Computed values

C2N4O4S3 in No. 15, at 3 GPa by PET-OMAD-S+D3(BJ) (machine-learned potential) (remark: without LO-TO splitting) -> highest Γ-point phonon frequency 1549 cm-1
CdZn3S2Se2 in No. 25 by PET-MAD-S 1.6 (machine-learned potential) (remark: without LO-TO splitting) -> highest Γ-point phonon frequency 308 cm-1
Ti3MoCo4 in No. 166 by PET-OMat-S (machine-learned potential) (remark: without LO-TO splitting) -> highest Γ-point phonon frequency 260 cm-1
Zr3Pd5 in P4/mmm by PBEsol (remark: without LO-TO splitting) -> highest Γ-point phonon frequency 220 cm-1
Li7Nb12N24 in No. 2 by r2SCAN (remark: without LO-TO splitting) -> highest Γ-point phonon frequency 801 cm-1
Co3Ag7 in C2/m by EAM (force field) (remark: without LO-TO splitting) -> highest Γ-point phonon frequency 208 cm-1
YTaN2O in P3221 by MACE-MPA-0 (machine-learned potential) (remark: without LO-TO splitting) -> highest Γ-point phonon frequency 840 cm-1
Ru2CoNi2Al3 in No. 160 by PET-OMat-S (machine-learned potential) (remark: without LO-TO splitting) -> highest Γ-point phonon frequency 339 cm-1
Hf2ZrO in No. 9 by MACE-MPA-0 (machine-learned potential) (remark: without LO-TO splitting) -> highest Γ-point phonon frequency 401 cm-1
CO2 in No. 167, at 1 GPa by rVV10 (remark: without LO-TO splitting) -> highest Γ-point phonon frequency 2319 cm-1 [measured: CO2 (alpha-CO2 (cubic), Pa-3): highest zone-centre phonon = 2344 cm⁻¹ (film, 65 K, infrared transmission spectroscopy)]
MgZrBi in No. 129 by PET-OMat-S (machine-learned potential) (remark: without LO-TO splitting) -> highest Γ-point phonon frequency 218 cm-1
Ba4Mg3Al in No. 123 by HSE06 (remark: without LO-TO splitting) -> highest Γ-point phonon frequency 154 cm-1